{"formula": "CsCdGaS3", "sg": "P2221, No. 17", "xc": "HSE", "theoretical E_gap [eV]": 2.98}
{"formula": "RbPbYF6", "sg": "P-6, No. 174", "xc": "HSE", "theoretical E_gap [eV]": 6.29}
{"formula": "sodium perchlorate", "sg": "P-43m, No. 215", "xc": "PBE0", "theoretical E_gap [eV]": 8.01}
{"formula": "MnWO4", "sg": "F-43m", "xc": "HSE", "theoretical E_gap [eV]": 5.02}
{"formula": "bismuth oxysulfide", "sg": "Amm2, No. 38", "xc": "HSE", "theoretical E_gap [eV]": 1.98}
{"formula": "BaCaVO4", "sg": "P4/nmm, No. 129", "xc": "r²SCAN+U", "theoretical E_gap [eV]": 1.03}
{"formula": "CuFe3O6", "sg": "R-3", "xc": "HSE", "theoretical E_gap [eV]": 1.80}
{"formula": "zirconium disulfide", "sg": "P-3m1, No. 164", "xc": "DD-r²SCANH with spin-orbit coupling", "theoretical E_gap [eV]": 1.52, "measured": "band gap 1.7 eV (1T)"}